First-principles data

Compound; Symmetry; System; measured; Theory; Remark; Top optical phonon [cm-1]
ZrN; P63/mmc, hexagonal; uniaxially strained by +1% along [0001]; -; PBEsol; without LO-TO splitting; 627
L12 ScGa3; -; -; -; PBEsol; without LO-TO splitting; 256
AgGeF6; P-1, triclinic; -; -; WC; without LO-TO splitting; 626
In4P3Sb; Amm2; -; -; SevenNet-0 (machine-learned potential); without LO-TO splitting; 284
Li6SiCrO8; Pm; -; -; PET-OMAD-S (machine-learned potential); without LO-TO splitting; 917
HgInO2; P63/mmc, hexagonal; -; -; MACE-MPA-0 (machine-learned potential); without LO-TO splitting; 476
MnSnTi2O6; R3, rhombohedral; -; -; PET-OMat-S (machine-learned potential); without LO-TO splitting; 757
NdAuPb; P-3m1, trigonal; -; -; SevenNet-0 (machine-learned potential); without LO-TO splitting; 122
cubic SrF2; Fm-3m, cubic; -; highest zone-centre phonon 383 cm⁻¹ (fluorite, 300 K); AM05; without LO-TO splitting; 276
Sb2SeTe2; -; free-standing 2D crystal, +4.8% in-plane biaxial strain; -; PBE; without LO-TO splitting; 161
ordered Si0.5Ge0.5; P63/mmc, hexagonal; -; Si0.5Ge0.5 (diamond-type random alloy, Fd-3m): highest zone-centre phonon 490 cm⁻¹ (film, 300 K, Raman scattering); GFN1-xTB (tight binding); without LO-TO splitting; 390
SiI3; C2/m, monoclinic; -; -; rev-vdW-DF2; without LO-TO splitting; 482
HfTiO4; I-4m2; +2.4% biaxial strain in the (001) plane, other dimensions held; -; PBEsol; without LO-TO splitting; 610
GaP; -; uniaxially strained by -1% along [110]; unstrained GaP (F-43m): highest zone-centre phonon 364.8 cm⁻¹ (far-infrared ellipsometry); PET-OMat-S (machine-learned potential); without LO-TO splitting; 349
rock-salt HfN; Fm-3m; -2% uniaxial strain along [001]; -; SevenNet-0 (machine-learned potential); without LO-TO splitting; 383
ordered Sn0.75Ge0.25Se2; P2/m, monoclinic; -; -; MACE-MPA-0+D3(BJ) (machine-learned potential); without LO-TO splitting; 221
ordered W0.5Mo0.5S2; -; free-standing 2D crystal, uniaxial strain of +1% in the sheet plane, transverse to the shortest primitive vector; -; PBEsol; without LO-TO splitting; 458
ordered GaP0.2As0.8; I-4, tetragonal; -; -; GFN1-xTB (tight binding); without LO-TO splitting; 302
NdS; Fm-3m; -; -; PBE+U; without LO-TO splitting; 254
PbZnTe2; R-3m; -; -; LDA; without LO-TO splitting; 130
ScPb2NbO6; Amm2, orthorhombic; (001)-plane biaxial strain: -1%; -; PBEsol; without LO-TO splitting; 755
PdTe2; Pa-3, cubic; pressurized to 4 GPa; -; PBEsol; without LO-TO splitting; 189
CuBr; P4/nmm, tetragonal; constrained to the CuI lattice; unstrained CuBr (F-43m): highest zone-centre phonon 135 cm⁻¹ (77 K, inelastic neutron scattering); optB88-vdW; without LO-TO splitting; 147
NbRu; P-6m2, hexagonal; -; -; MACE-MPA-0 (machine-learned potential); without LO-TO splitting; 95